TiSi2O6 [C2], +0.8% biaxial strain in the (001) plane
functional: PET-MAD-S 1.6+D3(BJ) (machine-learned potential)
elastic strain energy: 0.350 meV/atom
avg. in-plane stress (+ = tension): 0.488 GPa

cotunnite (lead dichloride) [#62], biaxially strained by +2.25% in the (010) plane
functional: PET-MAD-S 1.6 (machine-learned potential)
V/N: 28 Å3/atom
measured: unstrained PbCl2 (Pnma): volume 25.91 Å³/atom (diffraction)

WO3 [P4/nmm]
functional: PBEsol
bulk elastic modulus: 187 GPa
measured: WO3 (P21/c): bulk modulus 27 GPa

δ-MoN [P63mc], -0.5% biaxial strain in the (0001) plane
functional: PBE
a: 5.716 Å
c: 5.689 Å
theoretical density: 9.073 g/cm³
mean nearest-neighbour distance: 2.148 Å
shortest Mo nearest-neighbour distance: 2.133 Å
longest Mo bond length in the first coordination shell: 2.224 Å
measured: unstrained MoN (hexagonal, N superlattice, P63mc): a = 5.725, c = 5.608 Å; unstrained MoN (phase not stated): density 9180 kg/m³